Zr<sub>3</sub>Ni<sub>8</sub>Au (space group P3m1, no. 156) by DFT-r2SCAN → saturation magnetic polarisation J<sub>s</sub> 0.014 T, Fermi-level spin polarization 1 %
ScInCrCl<sub>6</sub> (space group C2, no. 5) by r2SCAN+U+rVV10 → saturation magnetic polarisation J<sub>s</sub> 0.19 T
VFeCoGe (space group F-43m, no. 216) by DFT-r2SCAN → saturation magnetic polarisation J<sub>s</sub> 0.50 T, Fermi-level spin polarization 90 % [lab value: VFeCoGe (alloy, Im-3m): saturation moment per atom = 0.4481 μB (100 K, magnetization isotherm to 3 T)]
Na4U3S8 (space group R-3m) by r2SCAN+rVV10 → saturation magnetic polarisation J<sub>s</sub> 0.18 T
InCr<sub>4</sub>S<sub>8</sub> (space group F-43m, no. 216) by DFT-r2SCAN → saturation magnetic polarisation J<sub>s</sub> 0.50 T, Fermi-level spin polarization 100 %
Na<sub>2</sub>Mn<sub>2</sub>PaTe<sub>6</sub> (space group C2/m, no. 12) by r2SCAN+rVV10 → saturation magnetic polarisation J<sub>s</sub> 0.31 T, Fermi-level spin polarization 100 %
Sc<sub>5</sub>MgCo<sub>4</sub> (space group P4/mmm, no. 123) by DFT-r2SCAN → saturation magnetic polarisation J<sub>s</sub> 0.097 T, Fermi-level spin polarization 38 %
ScTiCoIr (space group F-43m, no. 216) by DFT-r2SCAN → saturation magnetic polarisation J<sub>s</sub> 0.19 T, Fermi-level spin polarization 72 %